Zr2TiSe6 (No. 12) by r2SCAN+D3(BJ) -> V/N 24 Å3/atom
La3FeAu (C2/m) by PBEsol -> V/N 26 Å3/atom
barium indate (Ba2In2O5) (No. 12) by MACE-MPA-0+D3(BJ) (machine-learned potential) -> V/N 18 Å3/atom [measured: Ba2In2O5 (Ima2): volume = 16.97 Å³/atom (diffraction)]
Tl2MnBrCl5 (No. 107) by PBEsol -> V/N 25 Å3/atom
GaAlO3 (R3c) by B1WC -> V/N 9 Å3/atom
LaRhNiSnAs (No. 129) by PET-OMat-S (machine-learned potential) -> V/N 20 Å3/atom
RbMgIrCl6 (No. 149) by r2SCAN -> V/N 28 Å3/atom
V2Rh2In (No. 139) by HISS -> V/N 14 Å3/atom
Ir4Co (No. 166) by PET-OMat-S (machine-learned potential) -> V/N 14 Å3/atom
hexagonal cesium vanadium trichloride (No. 194) by r2SCAN (remark: not the ground state) -> V/N 28 Å3/atom [measured: volume = 26.79 Å³/atom (diffraction)]
InGaSe3 (No. 9) by HSE06 -> V/N 28 Å3/atom
Sc6CuSe2 (P-62m) by r2SCAN -> V/N 20 Å3/atom
PuNiC2 (No. 38) by PET-OMat-S (machine-learned potential) -> V/N 12 Å3/atom
PdSnTe4 (P21/c) by PBEsol -> V/N 28 Å3/atom
ordered Mg0.2Cd0.8S (No. 119) by HSE06 -> V/N 25 Å3/atom
V5Ru6Si (No. 65) by MACE-MPA-0 (machine-learned potential) -> V/N 13 Å3/atom